Simulation summary

PET-OMat-S (machine-learned potential) run on Nb2MoWFe8 in P3m1, trigonal finished: elastic constant C44 = 79.28 GPa
CHGNet 0.3.0 (machine-learned potential) run on InGaAs2 in P3m1, trigonal finished: elastic constant C44 = 2.81 GPa, Poisson's ratio (Hill) = 0.472, hardness (Vickers, empirical estimate) = 0.372 GPa, polycrystalline longitudinal sound velocity = 2.971 km s⁻¹, isotropic aggregate VS = 0.687 km s⁻¹, Debye temperature (elastic) = 78.27 K
PET-OMat-S (machine-learned potential) run on B2NP in P3m1, trigonal finished: elastic constant C44 = 164.2 GPa, Poisson's ratio (Hill) = 0.192, hardness (Vickers, empirical estimate) = 25.07 GPa, polycrystalline longitudinal sound velocity = 11.75 km s⁻¹, isotropic aggregate VS = 7.250 km s⁻¹, Debye temperature (elastic) = 1155 K
PET-MAD-S 1.6 (machine-learned potential) run on La2Au2GeIn in P3m1, trigonal finished: elastic constant C44 = 36.70 GPa, Poisson's ratio (Hill) = 0.350, polycrystalline longitudinal sound velocity = 3.334 km s⁻¹, isotropic aggregate VS = 1.603 km s⁻¹, Debye temperature (elastic) = 183.1 K
PET-MAD-S 1.6 (machine-learned potential) run on Ta4NbP5 in P-6m2, hexagonal finished: elastic constant C44 = 163.4 GPa, Poisson's ratio (Hill) = 0.224, polycrystalline longitudinal sound velocity = 5.538 km s⁻¹, isotropic aggregate VS = 3.301 km s⁻¹, Debye temperature (elastic) = 433.9 K
PET-OMat-S (machine-learned potential) run on VBiAl2O6 in R3, rhombohedral finished: elastic constant C44 = 67.12 GPa, Poisson's ratio (Hill) = 0.293, polycrystalline longitudinal sound velocity = 6.479 km s⁻¹, isotropic aggregate VS = 3.503 km s⁻¹, Debye temperature (elastic) = 529.5 K
DFT-r2SCAN run on In2GaSb3 in P3m1, trigonal finished: elastic constant C44 = 22.24 GPa, Poisson's ratio (Hill) = 0.275, hardness (Vickers, empirical estimate) = 3.685 GPa, polycrystalline longitudinal sound velocity = 3.764 km s⁻¹, isotropic aggregate VS = 2.098 km s⁻¹, Debye temperature (elastic) = 216.4 K
PET-MAD-S 1.6 (machine-learned potential) run on MoSiC2 in P3m1, trigonal finished: elastic constant C44 = 48.28 GPa
EAM (force field) run on Ni2PtPd in P4/mmm, tetragonal finished: elastic constant C44 = 85.22 GPa, Poisson's ratio (Hill) = 0.363, polycrystalline longitudinal sound velocity = 4.359 km s⁻¹, isotropic aggregate VS = 2.022 km s⁻¹, Debye temperature (elastic) = 289.8 K
PET-MAD-S 1.6 (machine-learned potential) run on HfZrB2 in P4/mmm, tetragonal, with the lattice vectors of HfZrC2 finished: elastic constant C44 = 95.38 GPa, Poisson's ratio (Hill) = 0.259, polycrystalline longitudinal sound velocity = 6.295 km s⁻¹, isotropic aggregate VS = 3.591 km s⁻¹, Debye temperature (elastic) = 507.5 K
PET-OMat-S (machine-learned potential) run on Li6CS in P-6m2, hexagonal finished: elastic constant C44 = 19.11 GPa, Poisson's ratio (Hill) = 0.343, polycrystalline longitudinal sound velocity = 6.301 km s⁻¹, isotropic aggregate VS = 3.084 km s⁻¹, Debye temperature (elastic) = 446.8 K
DFT-PBEsol run on ZrOS in P213, cubic finished: elastic constant C44 = 57.54 GPa, Poisson's ratio (Hill) = 0.332, polycrystalline longitudinal sound velocity = 6.551 km s⁻¹, isotropic aggregate VS = 3.289 km s⁻¹, Debye temperature (elastic) = 442.6 K
PET-OMat-S (machine-learned potential) run on BaMn2SnO6 in P4/mmm, tetragonal finished: elastic constant C44 = 72.74 GPa, Poisson's ratio (Hill) = 0.290, polycrystalline longitudinal sound velocity = 6.064 km s⁻¹, isotropic aggregate VS = 3.295 km s⁻¹, Debye temperature (elastic) = 476.6 K
PET-MAD-S 1.6 (machine-learned potential) run on hexagonal WO3 in P6/mmm, hexagonal finished: elastic constant C44 = 61.41 GPa
PET-OMat-S (machine-learned potential) run on Au5Ni3Sn8 in P-3m1, trigonal finished: elastic constant C44 = 35.20 GPa, Poisson's ratio (Hill) = 0.351, polycrystalline longitudinal sound velocity = 3.389 km s⁻¹, isotropic aggregate VS = 1.622 km s⁻¹, Debye temperature (elastic) = 196.8 K
MACE-MPA-0 (machine-learned potential) run on Ta2MoSi6 in I4/mmm, tetragonal finished: elastic constant C44 = 146.8 GPa, Poisson's ratio (Hill) = 0.226, polycrystalline longitudinal sound velocity = 6.964 km s⁻¹, isotropic aggregate VS = 4.144 km s⁻¹, Debye temperature (elastic) = 565.0 K
DFT-PBE run on fluorite-type CoSi2 finished: elastic constant C44 = 83.45 GPa, Poisson's ratio (Hill) = 0.331, polycrystalline longitudinal sound velocity = 7.284 km s⁻¹, isotropic aggregate VS = 3.658 km s⁻¹, Debye temperature (elastic) = 519.7 K [lab value: C44 84 GPa (single crystal, 298 K, ultrasonic), Debye temperature 520 K (calorimetric, low-temperature specific heat)]
MACE-MPA-0 (machine-learned potential) run on Li4Au2SiSn in R3m, rhombohedral finished: elastic constant C44 = 28.51 GPa
MEAM (force field) run on MnFe5Ni6 in P4/mmm finished: elastic constant C44 = 78.57 GPa
PET-MAD-S 1.6+D3(BJ) (machine-learned potential) run on BiSb3SeTe5 in R3m, rhombohedral finished: elastic constant C44 = 20.87 GPa
DFT-PBEsol run on PbSnC2 in P-4m2, tetragonal (remark: doubtful) finished: elastic constant C44 = 98.80 GPa, Poisson's ratio (Hill) = 0.245, polycrystalline longitudinal sound velocity = 4.989 km s⁻¹, isotropic aggregate VS = 2.901 km s⁻¹, Debye temperature (elastic) = 372.8 K
MACE-MPA-0 (machine-learned potential) run on Hf2PtNiSn2 in R3m, rhombohedral finished: elastic constant C44 = 62.08 GPa
rev-vdW-DF2 run on W finished: elastic constant C44 = 147.6 GPa, Poisson's ratio (Hill) = 0.287, polycrystalline longitudinal sound velocity = 5.198 km s⁻¹, isotropic aggregate VS = 2.840 km s⁻¹, Debye temperature (elastic) = 374.8 K [lab value: C44 160.8 GPa (295 K, ultrasonic interferometry), Poisson's ratio 0.28 (wire), longitudinal speed of sound 5.22 km/s (polycrystal, 295 K), transverse speed of sound 2.865 km/s (bcc, polycrystal, powder-sintered, density 18.780 g/cm3), Debye temperature 310 K (3-layer polytype, calorimetric, fitted where Cm = half of 3R)]
GFN1-xTB (tight binding) run on Ga3Al3PAs5 in P3m1, trigonal finished: elastic constant C44 = 26.75 GPa, Poisson's ratio (Hill) = 0.285, hardness (Vickers, empirical estimate) = 4.484 GPa, polycrystalline longitudinal sound velocity = 4.820 km s⁻¹, isotropic aggregate VS = 2.643 km s⁻¹, Debye temperature (elastic) = 310.1 K